Computed values

PbSi₅CGe₅ (P3m1) by MN12-SX -> mean density of states in a window of roughly ±0.4 eV centred on E_F 0.113 states/eV per atom
ZnCd₃S₄ (Pm) by HSE06 -> average distance from the Zn site to its 4 nearest neighbors 2.389 Å
HfZrVSe₆ (R3) by MACE-MPA-0 (machine-learned potential) (remark: doubtful: it includes the strain energy of another functional's geometry) -> formation enthalpy -1.07 eV atom⁻¹
chalcopyrite AgInSe₂ (I4̄2d), +1.6% uniaxial strain along [001] by rSCAN -> volume 28.1 A^3/atom; vs experiment: unstrained AgInSe2 (I-42d): volume 27.00 Å³/atom (diffraction)
Mg₂Hf₂Ti (I4/mmm) by r²SCAN -> volume 21.1 A^3/atom
CrFeIr₂ (Pmmm) by MACE-MPA-0 (machine-learned potential) -> G_VRH 162.9 GPa, isotropic Young's modulus in the Voigt–Reuss–Hill (VRH) scheme 403.0 GPa, polycrystalline Poisson's ratio ν (Hill average) 0.237, longitudinal wave speed c_L in a polycrystal 5.545 km/s, transverse sound velocity v_t of the polycrystalline aggregate 3.256 km/s, Debye temperature from elastic constants 453.5 K
ScRh₄In₃ (Pmmm) by MS-PBEl -> volume 16.4 A^3/atom
CrOCl, two-dimensional crystal by LAK -> conduction band minimum below the vacuum level 4.87 eV
Ga₂BN₃ (Imm2), at 2.5 GPa by r²SCAN -> volume 9.3 A^3/atom
Li₁₀Zn₄O₉ (P4₂/nmc), +0.5% biaxial strain in the (001) plane by r²SCAN -> effective mass of electrons 0.52 mₑ
Hg2GeTe4 (I-4) by MACE-MPA-0 (machine-learned potential) -> C44 14.51 GPa, polycrystalline Poisson's ratio ν (Hill average) 0.252, longitudinal wave speed c_L in a polycrystal 2.292 km/s, transverse sound velocity v_t of the polycrystalline aggregate 1.321 km/s, Debye temperature from elastic constants 133.5 K
LiAlS₂ (I4̄2d) by PET-OMat-S (machine-learned potential) -> G_VRH 24.06 GPa, isotropic Young's modulus in the Voigt–Reuss–Hill (VRH) scheme 61.42 GPa, C11 67.96 GPa, C12 28.88 GPa, C13 38.34 GPa, C33 64.96 GPa
Al₃B₂P₅ (I4̄m2) by HSE06 -> calculated band gap E_g 1.34 eV
Ca4Cu3Zn (Pmm2) by SevenNet-0 (machine-learned potential) -> wavenumber of the lowest-lying optical phonon at the Brillouin zone centre (negative if imaginary) 51.38 cm^-1
ilmenite-type ZnGeO₃ (R3̄), -1.5% biaxial strain in the (11-20) plane by PBEsol -> strong-absorption edge at α = 10 × 10⁴ cm⁻¹ 4.135 eV, spectral reflectance at 589 nm 13.69 %, RI at 589 nm 2.175, optical extinction coefficient at a wavelength of 589 nm 0.000, RI at 193 nm 2.301, optical extinction coefficient at a wavelength of 193 nm 0.712
TaTi3P4 (C2) by r²SCAN -> unit cell dimension a 4.677 Å, lattice constant b 11.41 Å, lattice parameter c 4.676 Å, crystal density 5.968 g/cm3, avg. NN distance r_NN 2.495 Å, conventional unit cell angle β 90.30 deg
zinc-blende ZnPo by HSE06 -> calculated band gap E_g 0.41 eV
SnInBiTe4, sheet by revTPSS (remark: doubtful) -> conduction band minimum below the vacuum level 4.84 eV
Cu2CdSnSe4 (Ama2) by PBEsol -> mean density of states in a window of roughly ±0.4 eV centred on E_F 0.341 states/eV per atom, relative energy E_rel (reference: I4̄ ordering) 54.47 meV per atom
EuCu (P6₃/mmc) by SevenNet-l3i5 (machine-learned potential) -> bulk elastic modulus 23 GPa
CdSc₂S₄ (R3̄m) by PET-MAD-S 1.6+D3(BJ) (machine-learned potential) (remark: without LO-TO splitting) -> ω_max(Γ) 375 cm^-1
Rb₃AsS₄ (I4̄3m) by PBEsol (remark: without LO-TO splitting) -> ω_max(Γ) 376 cm^-1
HfGeO₄ (Cm) by optPBE-vdW -> volume 13.2 A^3/atom; vs experiment: HfGeO4 (I41/a): volume 10.34 Å³/atom (diffraction)
Ti₃TaAl₂C₂ (P3̄m1) by PET-MAD-S 1.6 (machine-learned potential) (remark: without LO-TO splitting) -> ω_max(Γ) 628 cm^-1
La4BiS7 (P-4m2), at 3 GPa by LDA -> calculated band gap E_g 0.00 eV
TiCu₂Al₅ (I4/mmm) by HSE06 -> bulk elastic modulus 118 GPa
Zr₂Ru₃CoSi₂Ge (Amm2) by vdW-DF2 -> mean density of states in a window of roughly ±0.2 eV centred on E_F 0.606 states/eV per atom
La₄Pd₃Rh (P1̄) by PBEsol -> calculated band gap E_g 0.00 eV
Ti₂Si (Cmcm), on the lattice of Ti2Ga by PBEsol -> calculated band gap E_g 0.00 eV
MnPt₇Si₂ (I4/mmm), -3% uniaxial strain along [001] by WC -> mean density of states in a window of roughly ±0.2 eV centred on E_F 0.420 states/eV per atom, spin polarization P close to the Fermi level 7.80 %, largest atomic spin magnetic moment 3.909 Bohr magnetons
Ba2Ag2ZnO2Se2 (I4/mmm) by PBEsol -> volume 19.3 A^3/atom
RbAlBiH (P3m1) by HSEsol -> calculated smallest valence-to-conduction band gap at the same k-point 1.305 eV, directionally averaged hole effective mass (harmonic mean) 0.147 mₑ